DFT results

compound, symmetry, case, measured, theory, result
CaIrO3-type MgSiO3, -, -3% biaxial strain in the (001) plane, unstrained MgSiO3 (Pbca): volume 10.42 Å³/atom (diffraction), DFT-HSE06, cell volume per atom 7.7 Å^3/atom
rhombohedral TaK3SeTe3, "R3m, no. 160", +0.5% uniaxial strain along [0001], -, DFT-HSE06, theoretical smallest valence-to-conduction band gap at the same k-point 2.060 eV; reciprocal of the direction-averaged inverse hole effective mass 0.705 m₀
orthorhombic Au7PtSc, "Imm2, no. 44", -, -, SevenNet-0 (machine-learned potential), cell volume per atom 17.9 Å^3/atom
cubic FeCrTa2, "Pm-3m, no. 221", -, -, MACE-MPA-0 (machine-learned potential), ΔHf -0.14 eV per atom
TlSe-type InGaTe2, I4/mcm, -2% biaxial strain in the (100) plane, -, DFT-PBEsol, E_strained − E_unstrained 5.272 meV per atom; average in-plane stress (tensile positive) -1.440 GPa
orthorhombic InTi3O, "Cmcm, no. 63", at 9 GPa, -, DFT-r2SCAN, maximum distance from O to its first-shell neighbors 2.174 Å; volume strain εV -5.515 %
Fe7Pt, I4/mmm, -, -, EAM (force field), bulk modulus B0 204 GPa
trigonal SnMoNbC, "P-3m1, no. 164", -, -, rev-vdW-DF2, theoretical bandgap energy 0.00 eV
orthorhombic ordered Ta2.5Nb2.5Mn, "Pmm2, no. 25", Pmm2 order with 34% unlike pairs, -, DFT-r2SCAN, theoretical density 12.21 g/cm3; nearest-neighbor distance averaged over all atoms 2.706 Å; cell parameter a 3.220 Å; b-axis lattice constant 4.625 Å; c 13.51 Å
monoclinic Al2WTi2, "C2/m, no. 12", -2.4% biaxial strain in the (001) plane, -, DFT-PBEsol, N(E) within ~0.2 eV of EF 0.627 states/eV per atom; E_strained − E_unstrained 17.80 meV per atom; average in-plane stress (tensile positive) -7.942 GPa
monoclinic K2Se5, "C2/m, no. 12", -, -, PBE0, theoretical bandgap energy 2.21 eV
cubic Ir3Ru, "Pm-3m, no. 221", -, -, DFT-HSE06, cell volume per atom 13.8 Å^3/atom